{"formula": "orthorhombic ordered In0.5Ga0.5As", "sg": "Cmmm, #65", "xc": "MACE-MPA-0 (machine-learned potential)", "volume [Å³/atom]": 28.3}
{"formula": "orthorhombic Ti6Ru5Ir", "sg": "Immm, #71", "xc": "r²SCAN", "volume [Å³/atom]": 14.5}
{"formula": "hexagonal HfZr2", "sg": "P6/mmm, #191", "xc": "r²SCAN", "volume [Å³/atom]": 22.6}
{"formula": "tetragonal ordered LuSe0.5S0.5", "sg": "P4/mmm, #123", "xc": "r²SCAN", "volume [Å³/atom]": 20.7}
{"formula": "trigonal Ba3Mg5ZnSb6", "sg": "P31m, #157", "xc": "GGA-PBEsol", "volume [Å³/atom]": 31.0}
{"formula": "W2SiGe3", "sg": "Amm2", "xc": "r²SCAN", "volume [Å³/atom]": 15.0}
{"formula": "monoclinic TiSnS3Se", "sg": "Pm, #6", "xc": "PET-OMat-S+D3(BJ) (machine-learned potential)", "volume [Å³/atom]": 21.3}
{"formula": "Sc2MnAlC", "sg": "C2/m", "xc": "r²SCAN", "volume [Å³/atom]": 15.3}
{"formula": "BiAs3Se6", "sg": "P21/m", "xc": "GGA-PBEsol", "volume [Å³/atom]": 24.7}
{"formula": "orthorhombic Ti4VMo", "sg": "Amm2, #38", "xc": "HISS", "volume [Å³/atom]": 16.2}
{"formula": "rhombohedral Cs4HgP2", "sg": "R-3m, #166", "xc": "HSE", "volume [Å³/atom]": 45.7}
{"formula": "monoclinic Ti2CoNiPt4Al4", "sg": "Cm, #8", "xc": "MACE-MPA-0 (machine-learned potential)", "volume [Å³/atom]": 14.3}
{"formula": "Li2Ga2S2TeSe", "sg": "P1", "xc": "r²SCAN", "volume [Å³/atom]": 23.1}
{"formula": "monoclinic Ca2AlGeAs", "sg": "P21/m, #11", "xc": "r2SCAN+rVV10", "volume [Å³/atom]": 24.3}
{"formula": "HfTiZrNi4Si4", "sg": "Imm2", "xc": "vdW-DF2", "volume [Å³/atom]": 14.6}
{"formula": "monoclinic Cd2Si2P3As", "sg": "C2, #5", "xc": "PET-MAD-S 1.6 (machine-learned potential)", "volume [Å³/atom]": 21.9}
{"formula": "V4Al3", "sg": "I4/mmm", "xc": "SevenNet-l3i5 (machine-learned potential)", "volume [Å³/atom]": 14.3}
{"formula": "cubic CaSn3Se4", "sg": "Pm-3m, #221", "xc": "vdW-DF3-opt2", "volume [Å³/atom]": 26.8}
{"formula": "Li2RaSiS4", "sg": "I-42m", "xc": "GGA-PBEsol", "volume [Å³/atom]": 22.2}
{"formula": "rhombohedral Mn2AuC", "sg": "R-3m, #166", "xc": "r²SCAN", "volume [Å³/atom]": 12.2}
{"formula": "TlSe-type thallium monosulfide", "xc": "r²SCAN", "volume [Å³/atom]": 26.7, "experiment": "volume 25.76 Å³/atom (diffraction)"}
{"formula": "monoclinic Ta3VB4", "sg": "Cm, #8", "xc": "r²SCAN", "volume [Å³/atom]": 10.8}
{"formula": "orthorhombic VTe5", "sg": "Cmcm, #63", "xc": "rVV10", "volume [Å³/atom]": 32.4}
{"formula": "monoclinic InSbTe3", "sg": "P2/m, #10", "xc": "LDA", "volume [Å³/atom]": 30.4}
{"formula": "tetragonal V2CoRu", "sg": "P4/mmm, #123", "xc": "HSEsol", "volume [Å³/atom]": 12.4}
{"formula": "tetragonal CuIn2AsS2", "sg": "I-4m2, #119", "xc": "MACE-MPA-0+D3(BJ) (machine-learned potential)", "volume [Å³/atom]": 23.6}
{"formula": "triclinic CoNi3Pt4Se16", "sg": "P1, #1", "xc": "r2SCAN+rVV10", "volume [Å³/atom]": 19.5}
{"formula": "monoclinic Hf4TaNb2C7", "sg": "Cm, #8", "xc": "rev-vdW-DF2", "volume [Å³/atom]": 11.8}
{"formula": "wurtzite gallium phosphide", "xc": "r²SCAN", "volume [Å³/atom]": 20.2, "experiment": "GaP (F-43m): volume 20.24 Å³/atom (diffraction)"}
{"formula": "Sc2Cd", "sg": "Fmmm", "xc": "GGA-PBEsol", "volume [Å³/atom]": 22.1}
{"formula": "tetragonal La5As4Bi", "sg": "I4/mmm, #139", "xc": "GGA-PBEsol", "volume [Å³/atom]": 29.9}
{"formula": "monoclinic Ga6Al4P8SbAs", "sg": "Pm, #6", "xc": "GGA-PBEsol", "volume [Å³/atom]": 21.3}